With DFT-LDA, we obtain for ZrSnSi2CGe3 (Cm) (remark: doubtful: it includes the strain energy of another functional's geometry) a formation energy of 0.20 eV atom⁻¹.
Calculations on WTlOBr4 (C2/m, No. 12) (+0.8% biaxial strain in the (100) plane) with rVV10 yield a volume of 26.8 Å3/atom.
With PET-MAD-S 1.6 (machine-learned potential), we obtain for wurtzite SiGe (at 2 GPa) a volume of 20.9 Å3/atom.
With PET-MAD-S 1.6 (machine-learned potential), we obtain for Hg2SnGeAs4 (I-42m) a second-order elastic constant C44 of 35.60 GPa, a highest Gamma-point phonon wavenumber of the calculated cell of 250.5 1/cm, a ν (Hill average) of 0.319, a longitudinal sound velocity vl (polycrystalline) of 3.677 km/s, a polycrystalline transverse sound velocity of 1.897 km/s and a θD from the mean sound velocity of 210.9 K.
Calculations on SrZrAs2O8 (C2/m, No. 12) with r2SCAN meta-GGA (remark: doubtful) yield a direction-averaged hole mass mh (harmonic mean) of 4.589 m0.
With GGA-PBEsol, we obtain for BeCdHg3Te5 (P1, No. 1) a volume of 31.4 Å3/atom.
With DFT-LDA, we obtain for CrAl (Cmcm, No. 63) a N(E) within ~0.2 eV of EF of 1.199 states/eV per atom, a mean Fermi velocity ⟨vF⟩ of 1.863 10⁵ m/s, a maximum local spin moment of 0.001 Bohr magnetons and a degree of spin polarisation around EF of 11.63 %.
Calculations on ZrPbO4 (I4_1/a, No. 88) with PET-OMat-S (machine-learned potential) yield a min. optical phonon freq. at Γ (imag. as negative) of -52.29 1/cm.
Calculations on Ta2Ru2RhCo3 (C2/m, No. 12) with PET-OMat-S (machine-learned potential) yield a min. optical phonon freq. at Γ (imag. as negative) of 72.21 1/cm.
Measurements on LaScO3 (Pnma) find a band gap of 6.0 eV (onset of optical conductivity). Calculations on lanthanum scandium oxide (R3c, No. 161) with HSE06 hybrid DFT yield a computed lowest direct band-gap energy E_dir of 5.893 eV.
Calculations on ZnCd2Te3 (P3m1) with HSE06 hybrid DFT yield a computed bandgap of 1.55 eV.
With HSE06 hybrid DFT, we obtain for Zn2STe (R3m, No. 160) a volume of 24.3 Å3/atom.
With r2SCAN meta-GGA, we obtain for Ba3SrAg4S6 (Cm, No. 8) (on the lattice of Ba3SrAg4Se6) (remark: without LO-TO splitting) a highest-frequency Γ mode without LO–TO splitting of 234 1/cm.
Measurements on unstrained MnPd (P4/mmm) find a volume of 14.84 Å³/atom (diffraction). Calculations on CuAu-I-type MnPd (-2.25% uniaxial strain along [110]) with GGA-PBEsol yield a volume of 14.1 Å3/atom.
With PBEsol+D3(BJ), we obtain for Mg5SSe4 (Immm, No. 71) (at 8 GPa) a computed lowest direct band-gap energy E_dir of 2.030 eV.
When SiO2 (amorphous) is measured, the band gap is 8.9 eV (approximate). With DD-PBE0, we obtain for beta-cristobalite silicon(IV) oxide (I-42d, No. 122) a computed bandgap of 10.44 eV.